Relaxed structures from a DFT study of interstitial Pd in HfS2 (P-3m1)

They can include metastable forms and reference structures, such as a clean host or a free molecule. Learned potentials proposed many of the starting structures, and made any amorphous part.

A periodic cell (Hf18PdS36, charge +4), relaxed in r2SCAN+rVV10:
55
Lattice="10.8913 0 0 5.4457 9.4321 0 0 0 11.7602" pbc="T T T"
Hf 5.52 3.26 0.02
Hf 3.744 0.143 0.11
Hf 1.856 3.208 0.054
Hf 14.352 6.065 0.082
Hf 10.888 6.385 0.105
S 14.784 8.39 0.693
S 5.494 5.431 1.33
S 7.2 8.538 1.271
S 7.323 2.142 1.415
S 10.949 2.124 1.381
S 3.713 2.222 1.496
S 9.07 5.37 1.481
S 11.036 8.546 1.461
S 12.697 5.28 1.59
S 3.546 4.042 4.519
S 7.166 4.065 4.537
S 10.796 4.083 4.528
S 1.728 0.861 4.626
S 5.375 0.936 4.551
S 8.968 0.891 4.585
S 5.36 7.255 4.603
S 12.623 7.264 4.585
S 8.908 7.282 4.651
Hf 3.517 6.084 5.909
Hf 9.005 3.045 5.998
Hf 12.6 3.04 5.981
Hf 5.365 3.06 6.021
Hf 7.153 6.075 5.976
Hf 10.785 6.158 5.985
Hf 12.592 9.341 6.038
Hf 9.126 9.409 5.977
Hf 16.222 9.362 5.971
S 3.543 2.003 7.417
S 7.18 2.003 7.427
S 10.806 1.993 7.422
S 5.325 5.123 7.425
S 8.983 5.121 7.43
S 12.61 5.127 7.406
S 10.788 8.273 7.446
S 14.428 8.188 7.499
S 6.996 8.185 7.698
S 6.117 7.753 9.612
Pd 14.737 8.139 9.862
S 2.104 1.304 10.219
S 9.087 1.343 10.195
S 5.454 1.187 10.276
S 3.677 4.241 10.29
S 7.308 4.315 10.327
S 12.598 7.324 10.255
S 10.962 4.331 10.408
S 9.219 7.469 10.375
Hf 0.257 0.333 11.419
Hf 7.231 0.173 11.6
Hf 7.424 6.384 11.718
Hf 9.113 3.243 11.755

A periodic cell (Hf18PdS36), relaxed in r2SCAN+rVV10:
55
Lattice="10.8913 0 0 5.4457 9.4321 0 0 0 11.7602" pbc="T T T"
Hf 3.641 -0.001 0.013
Hf 7.255 -0.001 0.011
Hf 5.455 3.139 0.013
Hf 1.826 3.15 0.007
Hf 9.076 3.151 0.003
Hf 7.269 6.28 0.002
S 3.63 2.091 1.443
S 7.272 2.095 1.445
S 10.893 2.099 1.424
S 5.451 5.242 1.438
S 9.083 5.24 1.442
S 12.711 5.244 1.438
S 7.272 8.374 1.427
S 10.899 8.377 1.444
S 14.525 8.38 1.427
Pd 10.849 0.017 2.95
S 1.821 1.058 4.442
S 5.448 1.059 4.428
S 9.064 1.063 4.448
S 3.633 4.192 4.434
S 7.262 4.195 4.434
S 10.89 4.193 4.439
S 5.439 7.333 4.445
S 9.072 7.339 4.429
S 12.718 7.347 4.427
Hf 3.64 0.007 5.857
Hf 7.251 0.001 5.864
Hf 10.889 0.004 5.938
Hf 5.448 3.149 5.881
Hf 1.823 3.154 5.874
Hf 9.072 3.153 5.876
Hf 3.627 6.283 5.869
Hf 7.26 6.29 5.865
Hf 10.895 6.299 5.859
S 3.633 2.095 7.308
S 7.256 2.102 7.309
S 10.894 2.11 7.318
S 5.447 5.24 7.309
S 12.704 5.242 7.303
S 9.082 5.253 7.298
S 7.275 8.387 7.311
S 10.889 8.392 7.3
S 14.509 8.38 7.314
S 5.454 1.045 10.334
S 1.835 1.052 10.322
S 9.071 1.052 10.319
S 3.641 4.19 10.331
S 7.26 4.186 10.329
S 10.896 4.194 10.325
S 5.454 7.324 10.315
S 9.081 7.334 10.326
S 12.71 7.339 10.327
Hf 0.002 0 11.694
Hf 3.633 6.28 11.759
Hf 10.893 6.286 11.751

A periodic cell (Hf18PdS36), relaxed in r2SCAN+rVV10:
55
Lattice="10.8913 0 0 5.4457 9.4321 0 0 0 11.7602" pbc="T T T"
Hf 10.846 0.038 0.047
Hf 5.404 3.193 0.002
Hf 7.222 6.33 -0.001
S 3.585 2.14 1.421
S 7.217 2.141 1.431
S 10.848 2.151 1.428
S 5.397 5.282 1.429
S 9.04 5.293 1.429
S 12.661 5.285 1.421
S 7.226 8.426 1.435
S 10.84 8.429 1.423
S 14.463 8.422 1.431
S 1.884 1.071 4.441
S 9.121 1.065 4.447
S 7.313 4.197 4.449
S 5.496 7.352 4.437
S 9.135 7.354 4.443
S 12.765 7.366 4.449
S 5.513 1.065 4.454
S 3.688 4.207 4.453
S 10.942 4.213 4.452
Hf 0.055 0.025 5.821
Hf 3.699 0.025 5.887
Hf 7.306 0.02 5.909
Hf 1.873 3.167 5.889
Hf 5.502 3.16 5.892
Hf 9.126 3.161 5.896
Hf 3.68 6.302 5.88
Hf 7.317 6.296 5.871
Hf 10.948 6.312 5.869
S 3.68 2.109 7.324
S 7.317 2.115 7.335
S 10.95 2.122 7.316
S 5.501 5.261 7.316
S 9.133 5.259 7.314
S 12.76 5.261 7.318
S 7.344 8.383 7.297
S 10.946 8.401 7.33
S 14.576 8.392 7.32
Pd 5.577 9.346 8.782
S 1.777 1.096 10.317
S 5.399 1.097 10.311
S 9.016 1.104 10.332
S 3.592 4.234 10.308
S 7.215 4.241 10.317
S 10.844 4.237 10.312
S 5.408 7.367 10.327
S 9.025 7.38 10.313
S 12.668 7.386 10.31
Hf 3.598 0.049 11.744
Hf 12.659 3.199 11.741
Hf 10.844 6.34 11.742
Hf 14.466 6.323 11.741
Hf 7.21 0.044 11.75
Hf 9.025 3.199 11.755

A periodic cell (Hf18PdS36), relaxed in r2SCAN+rVV10 with forces of up to 0.10 eV/Å left:
55
Lattice="10.8913 0 0 5.4457 9.4321 0 0 0 11.7602" pbc="T T T"
Hf 9.08 3.124 0.042
Hf 7.289 0.016 0.056
Hf 10.88 0.012 0.051
S 3.63 2.124 1.363
S 7.142 2.19 1.439
S 11.017 2.178 1.43
S 5.418 5.225 1.36
S 9.073 5.24 1.432
S 12.728 5.227 1.358
S 14.536 8.23 1.44
S 7.262 8.38 1.431
S 10.892 8.385 1.431
Pd 9.087 1.046 2.163
S 1.789 1.042 4.47
S 5.465 1.04 4.468
S 3.627 4.195 4.458
S 7.277 4.179 4.472
S 10.871 4.178 4.469
S 9.075 7.335 4.45
S 5.439 7.358 4.468
S 12.708 7.355 4.465
S 9.07 1.048 4.564
Hf 3.628 0.006 5.871
Hf 5.442 3.145 5.889
Hf 12.704 3.147 5.891
Hf 7.252 6.286 5.872
Hf 10.896 6.285 5.873
Hf 14.517 6.291 5.89
Hf 9.075 3.169 5.966
Hf 5.464 9.416 5.962
Hf 12.679 9.411 5.961
S 3.627 2.092 7.313
S 5.442 5.242 7.313
S 12.704 5.241 7.315
S 9.072 5.273 7.333
S 7.282 8.369 7.333
S 10.859 8.367 7.334
S 7.243 2.098 7.35
S 10.904 2.102 7.354
S 14.517 8.368 7.356
S 3.64 4.199 10.224
S 1.801 1.011 10.304
S 5.467 1.009 10.307
S 9.082 1.049 10.341
S 7.295 4.193 10.302
S 10.854 4.199 10.3
S 9.073 7.338 10.327
S 5.469 7.37 10.307
S 12.678 7.379 10.307
Hf 14.516 6.285 11.648
Hf 3.635 0.008 11.744
Hf 1.823 3.145 11.653
Hf 5.44 3.139 11.657
Hf 7.253 6.277 11.743
Hf 10.898 6.282 11.743

A periodic cell (Hf18PdS36, charge +4), relaxed in HSE06 with forces of up to 0.11 eV/Å left:
55
Lattice="10.8913 0 0 5.4457 9.4321 0 0 0 11.7602" pbc="T T T"
Hf 3.689 0.055 0.043
Hf 7.247 0.053 0.042
Hf 1.889 3.166 0.046
Hf 9.024 3.16 0.042
Hf 7.25 6.241 0.042
Hf 3.664 6.247 0.054
Hf 10.901 6.291 0.108
Hf 5.457 3.154 0.159
S 10.9 1.953 1.465
S 3.622 2.09 1.53
S 7.3 2.088 1.532
S 9.056 5.233 1.484
S 12.743 5.236 1.494
S 5.464 5.279 1.533
S 10.906 8.419 1.488
S 7.134 8.474 1.454
S 14.667 8.469 1.475
Pd 10.893 0.02 2.934
S 10.879 4.194 4.332
S 9.039 7.384 4.337
S 12.723 7.381 4.338
S 1.676 1.003 4.391
S 9.204 0.999 4.411
S 5.436 1.058 4.377
S 3.595 4.234 4.368
S 7.285 4.236 4.384
S 5.441 7.521 4.404
Hf 10.885 6.317 5.709
Hf 5.434 3.185 5.758
Hf 9.095 3.231 5.824
Hf 12.677 3.224 5.812
Hf 7.316 6.309 5.824
Hf 14.454 6.298 5.82
Hf 9.097 9.423 5.823
Hf 12.648 9.421 5.822
Hf 10.873 0.031 6.196
S 3.583 2.113 7.173
S 7.283 2.106 7.176
S 5.434 5.319 7.172
S 9.104 5.289 7.238
S 12.66 5.287 7.226
S 10.88 8.372 7.23
S 10.893 2.22 7.347
S 7.334 8.374 7.341
S 14.434 8.366 7.334
S 1.906 1.103 10.284
S 9.007 1.1 10.278
S 5.45 7.254 10.284
S 5.461 1.1 10.396
S 3.682 4.184 10.402
S 7.237 4.182 10.389
S 9.056 7.371 10.448
S 10.909 4.152 10.458
S 12.757 7.36 10.455
Hf 0.021 0.013 11.429

A periodic cell (Hf18PdS36, charge +3, net moment 1 μB), relaxed in HSE06 with forces of up to 0.11 eV/Å left:
55
Lattice="10.8913 0 0 5.4457 9.4321 0 0 0 11.7602" pbc="T T T"
Hf 3.688 0.11 0.046
Hf 7.249 0.111 0.044
Hf 9.06 3.235 0.003
Hf 12.747 3.244 0.004
Hf 3.664 6.317 0.027
Hf 7.251 6.308 0.022
Hf 5.461 3.219 0.118
Hf 10.901 6.367 0.07
S 10.901 2.099 1.401
S 3.614 2.171 1.491
S 7.307 2.168 1.494
S 5.461 5.336 1.506
S 9.068 5.304 1.458
S 12.735 5.31 1.464
S 7.154 8.519 1.461
S 10.909 8.475 1.484
S 14.647 8.511 1.473
Pd 10.893 0.02 2.933
S 1.694 0.961 4.393
S 5.434 1 4.385
S 9.187 0.954 4.404
S 10.881 4.137 4.36
S 3.603 4.164 4.4
S 7.274 4.167 4.407
S 9.033 7.302 4.374
S 12.73 7.299 4.375
S 5.44 7.374 4.465
Hf 10.882 6.253 5.748
Hf 5.438 3.111 5.796
Hf 9.091 3.164 5.843
Hf 12.678 3.155 5.839
Hf 9.092 9.361 5.822
Hf 12.654 9.36 5.819
Hf 3.595 6.227 5.863
Hf 7.278 6.235 5.864
Hf 5.428 9.38 6.141
S 3.585 2.038 7.198
S 7.287 2.031 7.199
S 10.881 8.323 7.239
S 10.887 2.124 7.34
S 5.435 5.203 7.25
S 9.104 5.214 7.265
S 12.659 5.215 7.258
S 7.326 8.326 7.342
S 14.44 8.322 7.339
S 1.902 1.149 10.289
S 9.014 1.146 10.283
S 5.455 7.348 10.287
S 5.461 1.149 10.386
S 3.683 4.257 10.369
S 7.237 4.258 10.36
S 10.905 4.271 10.38
S 9.052 7.441 10.424
S 12.757 7.435 10.428
Hf 10.911 0.092 11.485

A periodic cell (Hf18PdS36, charge +2, net moment 2 μB), relaxed in HSE06:
55
Lattice="10.8913 0 0 5.4457 9.4321 0 0 0 11.7602" pbc="T T T"
Hf 3.687 0 0
Hf 7.262 0.002 0
Hf 9.068 3.143 0.002
Hf 1.868 3.15 0.002
Hf 3.655 6.248 0.004
Hf 7.28 6.242 0.002
Hf 10.914 6.274 0.035
Hf 5.469 3.13 0.077
S 10.914 2.018 1.417
S 9.088 5.219 1.446
S 12.74 5.223 1.45
S 7.228 8.403 1.416
S 10.918 8.38 1.448
S 14.599 8.402 1.421
S 3.635 2.068 1.462
S 7.306 2.068 1.465
S 5.47 5.249 1.465
Pd 5.462 9.423 2.933
S 1.77 1.013 4.446
S 5.455 1.034 4.417
S 9.141 1.012 4.449
S 3.629 4.192 4.418
S 7.283 4.192 4.42
S 10.901 4.165 4.4
S 9.065 7.348 4.404
S 12.735 7.345 4.403
S 5.456 7.396 4.45
Hf 5.456 3.14 5.831
Hf 10.902 6.283 5.789
Hf 9.091 3.171 5.863
Hf 12.713 3.167 5.863
Hf 7.301 6.268 5.864
Hf 14.501 6.266 5.865
Hf 9.109 9.416 5.866
Hf 12.684 9.412 5.865
Hf 5.448 9.426 6.087
S 3.627 2.089 7.261
S 7.283 2.084 7.259
S 10.904 2.145 7.344
S 5.453 5.25 7.257
S 9.109 5.248 7.281
S 12.692 5.248 7.278
S 7.317 8.356 7.341
S 10.9 8.353 7.278
S 14.484 8.353 7.342
S 1.886 1.061 10.286
S 5.47 1.061 10.347
S 9.053 1.058 10.282
S 3.679 4.166 10.35
S 7.262 4.165 10.345
S 5.467 7.27 10.284
S 10.915 4.164 10.37
S 9.088 7.328 10.366
S 12.743 7.328 10.367
Hf 5.474 9.422 11.539

A periodic cell (Hf18PdS36, charge +1, net moment 1 μB), relaxed in HSE06:
55
Lattice="10.8913 0 0 5.4457 9.4321 0 0 0 11.7602" pbc="T T T"
Hf 3.667 0.104 0.012
Hf 7.266 0.098 0.012
Hf 5.466 3.227 0.034
S 3.631 2.187 1.438
S 7.305 2.187 1.432
S 10.912 2.212 1.367
S 5.469 5.336 1.437
S 9.094 5.322 1.419
S 12.733 5.318 1.417
S 7.253 8.476 1.431
S 10.91 8.468 1.44
S 14.581 8.475 1.429
Pd 5.462 9.424 2.932
S 1.789 0.939 4.437
S 5.459 0.947 4.427
S 9.117 0.938 4.436
S 3.636 4.096 4.449
S 7.277 4.092 4.448
S 10.901 4.078 4.428
S 9.065 7.226 4.434
S 12.74 7.227 4.428
S 5.457 7.202 4.499
Hf 10.904 6.186 5.832
Hf 5.457 3.041 5.868
Hf 1.821 3.065 5.886
Hf 9.092 3.064 5.886
Hf 3.635 6.17 5.902
Hf 7.272 6.165 5.902
Hf 9.103 9.316 5.854
Hf 12.703 9.309 5.854
Hf 5.45 9.305 5.991
S 3.629 1.979 7.278
S 7.283 1.974 7.278
S 10.902 2.006 7.327
S 5.453 5.117 7.325
S 9.114 5.14 7.309
S 12.695 5.141 7.309
S 7.302 8.28 7.33
S 10.902 8.275 7.283
S 14.501 8.278 7.336
S 1.87 1.135 10.29
S 5.468 1.138 10.342
S 9.068 1.134 10.297
S 3.675 4.273 10.317
S 7.256 4.274 10.318
S 10.917 4.297 10.302
S 5.468 7.408 10.3
S 9.088 7.44 10.348
S 12.74 7.436 10.347
Hf 10.921 0.11 11.635
Hf 9.098 3.25 11.724
Hf 12.735 3.244 11.724
Hf 14.548 6.35 11.74
Hf 7.28 6.351 11.741
Hf 10.912 6.375 11.758

A periodic cell (Hf18PdS36), relaxed in HSE06:
55
Lattice="10.8913 0 0 5.4457 9.4321 0 0 0 11.7602" pbc="T T T"
Hf 1.81 3.127 0.048
Hf 0.012 0.011 0.068
Hf 3.613 0.008 0.055
S 7.259 2.129 1.355
S 3.753 2.174 1.421
S 10.762 2.196 1.431
S 5.472 5.224 1.353
S 9.047 5.225 1.355
S 12.701 5.249 1.435
S 7.277 8.225 1.433
S 10.897 8.377 1.438
S 14.513 8.382 1.444
Pd 1.798 1.045 2.154
S 12.711 7.336 4.441
S 5.431 1.04 4.471
S 9.098 1.04 4.468
S 3.616 4.179 4.474
S 7.265 4.189 4.453
S 10.914 4.179 4.473
S 5.45 7.357 4.475
S 9.08 7.357 4.476
S 1.819 1.049 4.563
Hf 5.453 3.145 5.891
Hf 9.078 3.145 5.888
Hf 3.63 6.286 5.875
Hf 7.265 6.281 5.89
Hf 10.9 6.287 5.874
Hf 12.711 9.431 5.871
Hf 12.71 3.172 5.971
Hf 9.105 9.42 5.966
Hf 16.31 9.418 5.964
S 7.266 2.087 7.313
S 5.441 5.243 7.315
S 9.088 5.241 7.313
S 12.71 5.272 7.344
S 10.925 8.366 7.338
S 14.497 8.367 7.34
S 3.65 2.106 7.358
S 10.878 2.104 7.356
S 7.263 8.366 7.351
S 7.264 4.197 10.207
S 5.431 1.006 10.303
S 9.096 1.004 10.309
S 3.588 4.203 10.302
S 10.929 4.2 10.296
S 12.703 7.337 10.324
S 5.416 7.381 10.31
S 9.1 7.373 10.297
S 1.813 1.045 10.351
Hf 5.453 3.147 11.645
Hf 9.065 3.147 11.641
Hf 7.259 6.28 11.637
Hf 7.255 0.004 11.748
Hf 3.631 6.285 11.747
Hf 10.877 6.282 11.741

A periodic cell (Hf18PdS36, charge +2), relaxed in HSE06 with forces of up to 0.10 eV/Å left:
55
Lattice="10.8913 0 0 5.4457 9.4321 0 0 0 11.7602" pbc="T T T"
Hf 10.912 6.444 0.031
Hf 3.684 0.185 0.051
Hf 7.266 0.181 0.051
Hf 5.471 3.288 0.079
S 10.916 2.275 1.332
S 9.09 5.375 1.427
S 12.741 5.374 1.423
S 3.621 2.26 1.462
S 7.325 2.26 1.457
S 5.474 5.4 1.474
S 10.915 8.537 1.473
S 7.186 8.566 1.477
S 14.651 8.56 1.475
Pd 5.463 9.424 2.933
S 9.185 0.848 4.392
S 1.72 0.857 4.389
S 5.451 0.881 4.395
S 3.628 4.04 4.438
S 7.279 4.039 4.439
S 10.898 4.014 4.391
S 9.044 7.153 4.409
S 12.751 7.151 4.404
S 5.454 7.139 4.536
Hf 5.454 2.977 5.836
Hf 10.899 6.125 5.788
Hf 9.102 9.232 5.816
Hf 12.683 9.228 5.812
Hf 1.804 3.023 5.868
Hf 9.103 3.029 5.87
Hf 3.631 6.095 5.916
Hf 7.266 6.095 5.917
Hf 5.444 9.218 6.06
S 3.603 1.896 7.221
S 7.301 1.889 7.221
S 10.898 8.212 7.247
S 10.9 1.955 7.324
S 5.449 5.03 7.327
S 9.129 5.074 7.3
S 12.669 5.075 7.297
S 7.33 8.22 7.34
S 14.464 8.218 7.342
S 1.906 1.195 10.28
S 9.041 1.192 10.288
S 3.701 4.339 10.33
S 7.24 4.341 10.329
S 10.924 4.386 10.303
S 5.473 7.461 10.301
S 5.471 1.202 10.38
S 9.066 7.527 10.402
S 12.767 7.517 10.405
Hf 10.93 0.194 11.567
Hf 9.104 3.319 11.711
Hf 12.741 3.312 11.71
Hf 7.268 6.387 11.756
Hf 14.568 6.391 11.757

A periodic cell (Hf18PdS36, charge +4), relaxed in DD-RSH-CAM with forces of up to 0.16 eV/Å left:
55
Lattice="10.8913 0 0 5.4457 9.4321 0 0 0 11.7602" pbc="T T T"
Hf 3.689 0.053 0.042
Hf 7.247 0.051 0.042
Hf 1.888 3.166 0.046
Hf 9.026 3.161 0.043
Hf 7.253 6.241 0.041
Hf 3.661 6.247 0.055
Hf 10.901 6.291 0.107
Hf 5.457 3.153 0.163
S 10.9 1.945 1.463
S 3.62 2.088 1.534
S 7.303 2.087 1.534
S 9.057 5.233 1.488
S 12.74 5.237 1.498
S 5.466 5.281 1.535
S 10.905 8.418 1.492
S 7.129 8.476 1.452
S 14.674 8.472 1.472
Pd 10.893 0.02 2.934
S 10.878 4.191 4.33
S 9.036 7.386 4.335
S 12.726 7.383 4.336
S 1.669 1 4.394
S 9.21 0.997 4.413
S 5.436 1.061 4.374
S 3.596 4.232 4.363
S 7.284 4.234 4.38
S 5.44 7.529 4.407
Hf 10.885 6.317 5.705
Hf 5.433 3.186 5.759
Hf 9.093 3.231 5.824
Hf 12.68 3.224 5.811
Hf 7.314 6.306 5.824
Hf 14.456 6.295 5.82
Hf 9.098 9.426 5.823
Hf 12.648 9.424 5.822
Hf 10.871 0.033 6.211
S 3.584 2.115 7.179
S 7.281 2.108 7.182
S 5.434 5.318 7.178
S 9.105 5.29 7.239
S 12.659 5.287 7.228
S 10.88 8.371 7.231
S 7.339 8.371 7.342
S 14.428 8.361 7.339
S 10.894 2.227 7.352
S 1.912 1.107 10.278
S 9.002 1.102 10.275
S 5.449 7.247 10.28
S 5.461 1.101 10.395
S 3.683 4.183 10.401
S 7.236 4.181 10.388
S 9.057 7.371 10.442
S 10.909 4.152 10.454
S 12.756 7.359 10.45
Hf 0.022 0.013 11.415

A periodic cell (Hf18PdS36, charge +3, net moment 1 μB), relaxed in DD-RSH-CAM with forces of up to 0.10 eV/Å left:
55
Lattice="10.8913 0 0 5.4457 9.4321 0 0 0 11.7602" pbc="T T T"
Hf 3.688 0.111 0.043
Hf 7.249 0.111 0.041
Hf 9.061 3.236 0
Hf 12.745 3.245 0.001
Hf 3.662 6.318 0.024
Hf 7.252 6.309 0.019
Hf 5.46 3.22 0.121
Hf 10.9 6.368 0.068
S 10.9 2.092 1.394
S 3.611 2.171 1.493
S 7.309 2.168 1.496
S 5.461 5.34 1.507
S 9.068 5.305 1.459
S 12.735 5.31 1.464
S 7.148 8.523 1.453
S 10.909 8.478 1.485
S 14.652 8.514 1.464
Pd 10.893 0.02 2.933
S 9.191 0.949 4.41
S 1.689 0.958 4.402
S 5.434 0.998 4.383
S 10.882 4.133 4.358
S 3.603 4.164 4.399
S 7.274 4.166 4.407
S 9.031 7.302 4.372
S 12.732 7.299 4.372
S 5.44 7.381 4.473
Hf 10.883 6.252 5.745
Hf 5.438 3.11 5.798
Hf 9.091 3.162 5.846
Hf 12.68 3.154 5.843
Hf 9.092 9.362 5.825
Hf 12.655 9.359 5.822
Hf 3.597 6.226 5.866
Hf 7.277 6.234 5.867
Hf 5.428 9.381 6.164
S 3.587 2.038 7.205
S 7.286 2.03 7.205
S 10.881 8.32 7.242
S 5.436 5.2 7.257
S 9.106 5.214 7.268
S 12.657 5.216 7.261
S 10.889 2.132 7.353
S 7.332 8.322 7.353
S 14.434 8.318 7.35
S 9.008 1.15 10.271
S 1.908 1.152 10.277
S 5.454 7.342 10.277
S 5.46 1.152 10.383
S 3.684 4.256 10.366
S 7.235 4.258 10.357
S 10.904 4.274 10.374
S 9.053 7.443 10.418
S 12.755 7.435 10.421
Hf 10.911 0.093 11.462

A periodic cell (Hf18PdS36, charge +2, net moment 2 μB), relaxed in DD-RSH-CAM:
55
Lattice="10.8913 0 0 5.4457 9.4321 0 0 0 11.7602" pbc="T T T"
Hf 10.914 6.274 0.03
Hf 5.469 3.13 0.078
S 10.914 2.014 1.399
S 9.088 5.218 1.443
S 12.741 5.223 1.447
S 7.223 8.407 1.399
S 10.919 8.382 1.445
S 14.603 8.405 1.403
S 3.631 2.066 1.46
S 7.309 2.065 1.462
S 5.469 5.254 1.462
Pd 5.462 9.423 2.933
S 5.455 1.033 4.42
S 3.628 4.192 4.42
S 7.284 4.192 4.422
S 10.901 4.159 4.402
S 12.739 7.346 4.405
S 9.062 7.351 4.409
S 1.765 1.01 4.464
S 9.146 1.008 4.465
S 5.456 7.4 4.468
Hf 5.456 3.14 5.836
Hf 10.903 6.281 5.788
Hf 9.09 3.17 5.871
Hf 12.716 3.167 5.872
Hf 7.301 6.266 5.872
Hf 14.502 6.264 5.874
Hf 9.11 9.419 5.876
Hf 12.684 9.413 5.873
Hf 5.449 9.426 6.121
S 3.63 2.092 7.273
S 7.282 2.085 7.269
S 5.453 5.246 7.268
S 9.112 5.248 7.288
S 12.689 5.249 7.286
S 10.9 8.349 7.285
S 10.904 2.153 7.361
S 14.476 8.349 7.359
S 7.325 8.351 7.358
S 1.894 1.066 10.269
S 5.47 1.065 10.339
S 9.045 1.063 10.264
S 3.682 4.165 10.342
S 7.259 4.164 10.338
S 5.466 7.262 10.267
S 10.914 4.167 10.359
S 9.089 7.327 10.355
S 12.739 7.327 10.355
Hf 5.473 9.422 11.505
Hf 3.688 -0.001 11.752
Hf 7.261 0.001 11.751
Hf 9.068 3.144 11.754
Hf 1.867 3.152 11.754
Hf 3.653 6.249 11.755
Hf 7.282 6.242 11.755

A periodic cell (Hf18PdS36, charge +1, net moment 1 μB), relaxed in DD-RSH-CAM:
55
Lattice="10.8913 0 0 5.4457 9.4321 0 0 0 11.7602" pbc="T T T"
Hf 3.667 0.101 0.004
Hf 7.266 0.096 0.003
Hf 5.466 3.228 0.033
S 3.629 2.185 1.435
S 7.307 2.186 1.43
S 10.912 2.212 1.358
S 5.469 5.34 1.435
S 9.092 5.32 1.417
S 12.735 5.316 1.415
S 7.256 8.474 1.417
S 10.911 8.469 1.438
S 14.578 8.473 1.415
Pd 5.462 9.424 2.933
S 5.459 0.946 4.429
S 7.279 4.094 4.45
S 10.901 4.075 4.431
S 9.064 7.228 4.436
S 12.742 7.228 4.43
S 1.793 0.941 4.452
S 9.114 0.94 4.45
S 3.634 4.097 4.451
S 5.457 7.202 4.509
Hf 10.905 6.187 5.833
Hf 5.457 3.042 5.871
Hf 1.823 3.065 5.895
Hf 9.091 3.063 5.894
Hf 3.634 6.17 5.911
Hf 7.274 6.165 5.911
Hf 9.104 9.318 5.863
Hf 12.703 9.311 5.863
Hf 5.451 9.306 6.007
S 3.634 1.982 7.289
S 7.279 1.977 7.289
S 10.902 2.009 7.341
S 5.454 5.118 7.333
S 9.116 5.142 7.317
S 12.693 5.143 7.318
S 7.305 8.279 7.343
S 10.902 8.273 7.292
S 14.499 8.278 7.348
S 1.871 1.136 10.278
S 5.468 1.141 10.335
S 9.066 1.135 10.283
S 3.677 4.271 10.309
S 7.255 4.273 10.309
S 10.916 4.297 10.294
S 5.467 7.404 10.286
S 9.091 7.437 10.336
S 12.736 7.433 10.336
Hf 10.92 0.108 11.62
Hf 9.096 3.249 11.716
Hf 12.736 3.244 11.716
Hf 14.547 6.35 11.732
Hf 7.28 6.351 11.733
Hf 10.912 6.373 11.755

A periodic cell (Hf18PdS36), relaxed in DD-RSH-CAM with forces of up to 0.10 eV/Å left:
55
Lattice="10.8913 0 0 5.4457 9.4321 0 0 0 11.7602" pbc="T T T"
Hf 1.817 3.122 0.047
Hf 0.015 0.011 0.066
Hf 3.605 0.017 0.054
S 9.045 5.225 1.35
S 7.258 2.13 1.357
S 3.754 2.176 1.429
S 10.764 2.197 1.43
S 5.471 5.225 1.361
S 12.705 5.242 1.436
S 7.277 8.226 1.436
S 10.891 8.382 1.433
S 14.516 8.38 1.44
Pd 1.798 1.047 2.161
S 12.71 7.334 4.447
S 5.423 1.039 4.47
S 9.104 1.038 4.471
S 3.614 4.176 4.471
S 7.263 4.195 4.455
S 10.917 4.178 4.472
S 5.454 7.359 4.468
S 9.076 7.359 4.467
S 1.821 1.048 4.566
Hf 7.262 0.005 5.871
Hf 5.451 3.144 5.891
Hf 9.08 3.148 5.889
Hf 3.64 6.283 5.873
Hf 7.267 6.291 5.89
Hf 10.888 6.287 5.873
Hf 12.711 3.165 5.971
Hf 9.098 9.416 5.967
Hf 16.32 9.415 5.966
S 7.266 2.092 7.316
S 5.45 5.242 7.318
S 9.08 5.241 7.318
S 12.709 5.274 7.338
S 10.923 8.367 7.339
S 14.498 8.368 7.337
S 3.654 2.102 7.362
S 10.876 2.103 7.36
S 7.264 8.364 7.364
S 7.263 4.198 10.209
S 1.807 1.046 10.345
S 5.429 1.008 10.302
S 9.099 1 10.304
S 3.587 4.201 10.295
S 10.934 4.195 10.295
S 12.71 7.338 10.323
S 5.409 7.383 10.304
S 9.1 7.375 10.301
Hf 5.448 3.149 11.649
Hf 9.066 3.14 11.639
Hf 7.25 6.284 11.638
Hf 7.257 0.007 11.745
Hf 3.634 6.278 11.746
Hf 10.883 6.281 11.741

A periodic cell (Hf18PdS36, charge +2), relaxed in DD-RSH-CAM with forces of up to 0.10 eV/Å left:
55
Lattice="10.8913 0 0 5.4457 9.4321 0 0 0 11.7602" pbc="T T T"
Hf 7.267 0.181 0.049
Hf 10.912 6.445 0.029
Hf 3.683 0.185 0.051
Hf 5.47 3.289 0.081
S 10.916 2.275 1.323
S 9.089 5.375 1.427
S 12.742 5.374 1.423
S 3.618 2.262 1.464
S 7.328 2.262 1.458
S 5.475 5.403 1.476
S 10.915 8.538 1.475
S 7.18 8.57 1.47
S 14.658 8.566 1.469
Pd 5.462 9.424 2.933
S 9.191 0.843 4.398
S 1.714 0.851 4.395
S 5.451 0.881 4.393
S 3.627 4.04 4.438
S 7.28 4.039 4.44
S 10.898 4.011 4.389
S 12.755 7.149 4.403
S 9.041 7.151 4.409
S 5.454 7.139 4.545
Hf 5.454 2.975 5.838
Hf 10.899 6.125 5.786
Hf 9.101 9.232 5.817
Hf 12.684 9.228 5.813
Hf 1.805 3.02 5.869
Hf 9.103 3.026 5.872
Hf 3.631 6.093 5.923
Hf 7.267 6.093 5.925
Hf 5.444 9.216 6.08
S 3.605 1.896 7.226
S 7.3 1.888 7.226
S 10.898 8.211 7.248
S 10.9 1.959 7.334
S 5.449 5.028 7.335
S 9.132 5.073 7.304
S 12.666 5.073 7.301
S 7.336 8.218 7.351
S 14.458 8.216 7.353
S 1.911 1.197 10.269
S 9.035 1.194 10.277
S 3.704 4.34 10.325
S 7.237 4.342 10.324
S 10.924 4.388 10.295
S 5.473 7.457 10.291
S 5.471 1.203 10.378
S 9.068 7.528 10.397
S 12.766 7.517 10.399
Hf 10.93 0.196 11.547
Hf 9.103 3.32 11.703
Hf 12.742 3.314 11.703
Hf 7.268 6.39 11.755
Hf 14.568 6.394 11.755
